BaNbNO2 (space group P4mm) was studied in HSE06, where its calculated E_gap equals 2.86 eV. Measurements on BaNbNO2 (perovskite, Pm-3m) find a band gap of 1.7 eV.

Si2ZrTiO8 (space group Cmm2) was studied in r2SCAN, where its calculated E_gap equals 2.22 eV.

Within PET-MAD-S 1.6 (machine-learned potential), Mg2CdZnS4 (space group R3m) (remark: without LO-TO splitting) is found to have a highest-frequency Γ mode without LO–TO splitting of 376 1/cm.

TaMoS3Te (space group P3m1) was studied in r²SCAN+rVV10 (remark: doubtful: it includes the strain energy of another functional's geometry), where its E_f equals -0.85 eV/atom.

Within GAM, barium metatantalate (BaTa2O6) (space group P4/mmm) (remark: without LO-TO splitting) is found to have a highest-frequency Γ mode without LO–TO splitting of 836 1/cm.

Within GFN1-xTB (tight binding), In3BP4 (space group P-4m2) is found to have a V/N of 22.7 A^3/atom.

Within PBEsol+DMFT, Mn5Co (space group P-62m) is found to have a largest long-lived d-shell local moment in the paramagnetic state of 0.434 μB, a largest unscreened (instantaneous) d-shell local moment of 2.076 μB and a mass enhancement m*/m of 1.528.

Within SevenNet-l3i5 (machine-learned potential), 2H-silicon carbide (space group P6_3mc) (+2.4% uniaxial strain along [1-100]) is found to have an elastic strain energy of 6.087 meV per atom and a σ_uniaxial (tensile > 0) of 7.811 GPa.

Within r2SCAN, Hf4ZrCu (space group P4/mmm) is found to have a crystal density of 11.65 g/cc, an average nearest-neighbor distance ⟨d_NN⟩ of 2.969 Å, an a of 3.156 Å, a cell length c of 12.44 Å and a mean first-shell distance at the Hf site of 3.077 Å.

Within LDA, RbMg4Sb3 (space group P4/mmm) is found to have a directional harmonic mean hole mass ⟨1/m_h*⟩⁻¹ of 0.559 m0.

wurtzite magnesium telluride (-2% uniaxial strain along [11-20]) was studied in r2SCAN, where its wavenumber of the lowest-lying optical phonon at the Brillouin zone centre (negative if imaginary) equals 40.19 1/cm, its average high-frequency dielectric constant equals 4.959 and its directionally averaged long-wavelength refractive index equals 2.227.

Within PBEsol, Ta2W2CN3 (space group Pm) is found to have a bulk elastic modulus of 382 GPa.

Within PBEsol, Ag2InBS4 (space group I-4) (+1% biaxial strain in the (001) plane) (remark: doubtful) is found to have an average high-frequency dielectric constant of 8.166 and a directionally averaged long-wavelength refractive index of 2.858.

Ti3CuZn2 (space group P4/mmm) was studied in WC, where its density of states within about 0.2 eV of the Fermi energy equals 1.264 states/eV per atom and its largest local magnetic moment (spin contribution) equals 0.001 μB.

In3GaP3As (space group Amm2) was studied in PBEsol, where its wavenumber of the lowest-lying optical phonon at the Brillouin zone centre (negative if imaginary) equals 50.82 1/cm.

Within HISS, ZrTa2C (space group Cmmm) (+2% biaxial strain in the (001) plane) is found to have a density of states within about 0.2 eV of the Fermi energy of 0.484 states/eV per atom, a mean magnitude of the group velocity on the Fermi surface of 4.545 10⁵ m/s, an elastic strain energy of 19.39 meV per atom and a ⟨σ_∥⟩ (tension positive) of 9.040 GPa.

RbRhSe2 (space group R3m) was studied in PBEsol+DMFT, where its largest long-lived d-shell local moment in the paramagnetic state equals 0.000 μB and its largest unscreened (instantaneous) d-shell local moment equals 1.166 μB.

alpha-AuO2F6 was studied in rVV10, where its wavenumber of the lowest-lying optical phonon at the Brillouin zone centre (negative if imaginary) equals 82.18 1/cm.

Within r2SCAN, y-yttrium disilicate is found to have an E_f of -3.51 eV/atom.

Sr2MnZnO2S2 (space group Cm) was studied in r²SCAN+rVV10, where its net magnetization equals 0.00 μB/atom.

silicon phosphide (SiP) (space group R-3m) was studied in rev-vdW-DF2, where its calculated smallest valence-to-conduction band gap at the same k-point equals 1.924 eV. In experiments on SiP (Cmc21), the band gap is 1.71 eV.

BaAg2Ga3 (space group P6/mmm) was studied in r²SCAN+D3(BJ)-ATM, where its V/N equals 21.1 A^3/atom.

RuAgGaAl (space group F-43m) was studied in OFR2, where its E_f equals -0.14 eV/atom.

Rb3AuSeS (space group R3c) was studied in LDA, where its average electron effective mass equals 0.40 m0.

Within r2SCAN, ScZrNiZn (space group P4mm) is found to have a V/N of 17.2 A^3/atom.

Within r2SCAN, Mg2Cd2SeS3 (space group P1) is found to have a crystal density of 3.889 g/cc, an average nearest-neighbor distance ⟨d_NN⟩ of 2.495 Å, an a of 3.934 Å, a unit-cell parameter b of 6.589 Å, a cell length c of 7.464 Å and an average distance between Se and its 4 nearest neighbours of 2.587 Å.

Na2Ag3F4Br (space group Cm) was studied in PBEsol, where its V/N equals 16.1 A^3/atom.

Sr3Bi2Se6 (space group R-3m) (-1.5% uniaxial strain along [1-100], other dimensions held) was studied in r²SCAN+D3(BJ) (remark: without LO-TO splitting), where its highest-frequency Γ mode without LO–TO splitting equals 208 1/cm.

CsRb2At3 (space group P-3m1) (-0.5% biaxial strain in the (0001) plane) was studied in AM05, where its V/N equals 58.1 A^3/atom.

Li2TlAsBr6 (space group R-3) was studied in r2SCAN, where its V/N equals 31.1 A^3/atom.

Lu6In2O (space group Fm-3m) was studied in HSE06 (remark: doubtful: it includes the strain energy of another functional's geometry), where its E_f equals -0.87 eV/atom.

Within MACE-MPA-0 (machine-learned potential), Ti2PdNi3Al2 (space group P-4m2) is found to have a shear modulus (VRH average) of 42.17 GPa, an isotropic Young's modulus in the Voigt–Reuss–Hill (VRH) scheme of 115.7 GPa, a C11 of 230.2 GPa, a C12 of 80.01 GPa, a C13 of 144.1 GPa and a C33 of 159.2 GPa.